## ordered Sn0.25Ge0.5Si0.25Se2 (space group P-4), +1% biaxial strain in the (100) plane, other dimensions held
GGA-PBEsol results
strain energy per atom: 0.786 meV atom⁻¹
average in-plane stress (σxx + σyy)/2 (tensile > 0): 0.502 GPa

## La2NiVO6 (space group R-3), at 4.5 GPa
r2SCAN+rVV10 results
remark: doubtful: the run may have ended in a false, metastable or unconverged electronic or spin state
electronic density of states near the Fermi level (within about 0.2 eV): 0.464 states/eV per atom
spin polarization ratio near the Fermi energy: -100 %

## Zr4Pt7Ge6 (space group Im-3m)
PET-OMat-S (machine-learned potential) results
minimum optical phonon frequency ω_min at the Γ point (imaginary modes negative): -86.97 cm⁻¹

## CoPtCu2Al4 (space group P4mm)
MS0 results
electronic density of states near the Fermi level (within about 0.2 eV): 0.267 states/eV per atom
spin polarization ratio near the Fermi energy: -5.82 %
highest spin moment of any atom: 0.927 Bohr magnetons

## Hf4GaO8 (space group F-43m)
HSE12 results
electronic density of states near the Fermi level (within about 0.4 eV): 0.193 states/eV per atom

## Sc2PdSb3 (space group P-4m2)
SCAN+rVV10 results
remark: doubtful
electronic density of states near the Fermi level (within about 0.2 eV): 0.596 states/eV per atom

## Ga4Al3SbAs6 (space group R3m)
SG4 results
atomic volume: 23.5 Å^3/atom

## Po3Bi2 (space group R-3m)
PET-MAD-S 1.6+D3(BJ) (machine-learned potential) results
remark: without LO-TO splitting
highest phonon wavenumber at q = 0 (without LO–TO splitting): 110 cm⁻¹

## LiAgC2 (space group P-6m2), -3% biaxial strain in the (0001) plane
GGA-PBEsol results
reciprocal of the direction-averaged inverse hole effective mass: 1.211 mₑ
strain energy per atom: 7.624 meV atom⁻¹
average in-plane stress (σxx + σyy)/2 (tensile > 0): -2.024 GPa

## Co3Pd (space group P-6m2), no spin
r²SCAN results
remark: doubtful: it includes the strain energy of another functional's geometry
relative energy (reference: run with ferromagnetic initial moments): 673.8 meV per Co atom

## C4N5S3 (space group P-1), at 4.5 GPa
HSE06+D3(BJ) results
atomic volume: 11.4 Å^3/atom
expt.: C4N5S3 (P-1) at ambient pressure: volume = 13.91 Å³/atom (293 K, diffraction)

## NiPt2PdSi4 (space group Pm)
LDA results
remark: doubtful: the average over energy may be far from the value at the Fermi level itself, and can even change the other way
electronic density of states near the Fermi level (within about 0.2 eV): 0.273 states/eV per atom

## Pt3Si (space group C2/m), -3% biaxial strain in the (100) plane
r²SCAN results
longest center-to-vertex distance in the Si coordination polyhedron: 2.603 Å
strain component in the direction normal to (100): 4.377 %

## potassium cobalt trifluoride (space group P4/mmm), +1.5% uniaxial strain along [001]
GGA-PBEsol results
magnetization M: 0.00 μ_B/atom

## hexagonal URe2
GGA-PBEsol results
electronic density of states near the Fermi level (within about 0.4 eV): 1.737 states/eV per atom

## ScHf2NbO8 (space group I-4m2)
GGA-PBEsol results
reciprocal of the direction-averaged inverse hole effective mass: 2.681 mₑ